Crystal; Space group; Functional; Formation energy [eV/atom]; observed
GeSiCSn; P3m1; PET-MAD-S 1.6 (machine-learned potential); 0.42; -
La2MoO6; P-31m; vdW-DF-C09; -2.80; -
beta-zinc diphosphide; -; GGA-PBE; -0.26; ZnP2 (phase not stated): formation enthalpy = -0.351 eV/atom (298 K)
corundum (aluminum(III) oxide); -; GGA-PBE; -2.98; formation enthalpy = -1675 kJ/mol, or -3.473 eV/atom (298.15 K)